SiSb4S7 (P-3m1); HSE06; theoretical minimum direct energy gap: 0.729 eV
SiGe (P-6m2); PBEsol; compression modulus: 81 GPa
Zr2Ir3CuSi4 (zirconium iridium copper silicide) (P-4m2); PBEsol; electronic density of states near the Fermi level (within about 0.2 eV): 0.429 states/eV per atom; isotropic shear modulus μ (Hill approximation): 42.22 GPa; polycrystalline Young's modulus (Hill): 118.4 GPa; elastic tensor component C11: 243.6 GPa; elastic tensor component C12: 154.4 GPa; elastic tensor component C13: 201.0 GPa
Pb2Hf2ZrO8 (C2/m); PBEsol (remark: doubtful); electron effective mass m*: 1.27 m0
Sc2Mn2Ga2C (C2/m), at 20 GPa; PBEsol; cell volume per atom: 12.7 Å3/atom
Ta12RhAuSb2 (Pmm2), +1.6% biaxial strain in the (001) plane; r2SCAN; cell volume per atom: 18.3 Å3/atom
intermetallic Nd2Co2Al (Immm); PBEsol+DMFT; long-time d-shell moment in the paramagnet (maximum over sites): 0.168 μ_B; largest instantaneous d-shell magnetic moment: 1.432 μ_B; quasiparticle mass renormalization: 1.264
Ru2HfVN4 (ruthenium hafnium vanadium nitride) (R3m); PET-OMat-S (machine-learned potential); lowest zone-center optical phonon frequency (negative if imaginary): 54.57 cm⁻¹
GeSb2S4 (I-4m2); PET-OMAD-S (machine-learned potential); cell volume per atom: 22.4 Å3/atom
MgHf3C (magnesium hafnium carbide) (Pm-3m); PBEsol; compression modulus: 142 GPa
CsKS (Pnma), on the lattice of RbKS; HSE06 (remark: doubtful); harmonic mean of the directional hole effective masses: 1.528 m0
intermetallic Ta2V3W (R-3m), +2% biaxial strain in (11-20), no Poisson relaxation; HSE06; theoretical band gap: 0.00 eV
CrCo2PdN (chromium cobalt palladium nitride) (P4/mmm); MS1; net magnetization: 1.21 μ_B/atom
Ga6N3P2As (Pmm2); HSE06 (remark: doubtful); theoretical minimum direct energy gap: 0.466 eV
MgSn2Cl6 (C2/m); TASK; theoretical minimum direct energy gap: 4.726 eV
Cu2Au3Sn (Cmmm); HSE06; theoretical band gap: 0.00 eV
CaZn3O4 (calcium zinc oxide) (P1), P1-type order, 42% pairs of dissimilar atoms; vdW-DF; ΔH_f: -2.02 eV/atom
intermetallic ZrMn4In (F-43m), tetrahedral spin order; r2SCAN (remark: doubtful); energy difference ΔE with respect to the FM-initialised solution: 38.91 meV per Mn atom
Ag5SbS4 (C2/m); SOGGA; cell volume per atom: 18.9 Å3/atom; vs expt.: Ag5SbS4 (Cmc21): volume = 20.87 Å³/atom (diffraction)
Al3Se4 (aluminum selenide) (R-3m); rev-vdW-DF2; ΔH_f: -0.76 eV/atom
Hg2STe (I-42d); PET-MAD-S 1.6+D3(BJ) (machine-learned potential); compression modulus: 49 GPa
Fe2Pt5Zn (I4/mmm); PBEsol; mass density: 17.10 g/cc; mean NN distance: 2.638 angstrom; unit-cell edge length a: 3.851 angstrom; c lattice constant: 15.09 angstrom; average distance from the Pt site to its 12 nearest neighbors: 2.715 angstrom
MgAgHg2Te4 (magnesium silver mercury telluride) (Ama2); HSE06; ΔH_f: -0.35 eV/atom
Ta2Si (I4/mcm), +2.4% uniaxial strain along [110]; vdW-DF3-opt1; cell volume per atom: 16.2 Å3/atom